Calculations on K3InBr4 (space group I4/mmm) ((001)-plane biaxial strain: +1.2%) with evGW@r2SCAN yield a calculated smallest direct gap of 4.879 eV.

Calculations on MgV2O6 (space group C2/m) (uniaxial strain ε = -3.6% along [100]) with optB86b-vdW+U (remark: doubtful: a label or description may not fit the structure that was computed) yield a calculated smallest direct gap of 3.003 eV.

With MS2, we obtain for NaGeAs (space group R3m) (on the lattice of NaGeP) a calculated smallest direct gap of 1.953 eV.

Calculations on SrCuSF (space group P4/nmm) with PBE0 yield a calculated smallest direct gap of 3.611 eV. In experiments on it, the band gap is 3.1 eV.

Calculations on ScIn2AlN4 (space group Cmmm) with HSE yield a calculated smallest direct gap of 2.224 eV.

Calculations on TiPdGe (space group F-43m) ((110)-plane biaxial strain: +1.5%) with HSE yield a calculated smallest direct gap of 1.806 eV, an energy relative to the unstrained cell of 6.128 meV/atom and a mean in-plane stress, positive in tension of 3.617 GPa.

With r2SCANh, we obtain for Al3N2P (space group P31m) (with the lattice vectors of Ga3N2P) a calculated smallest direct gap of 2.329 eV.

With HSE, we obtain for InSb3Se3Te3 (space group Pm) a calculated smallest direct gap of 0.989 eV.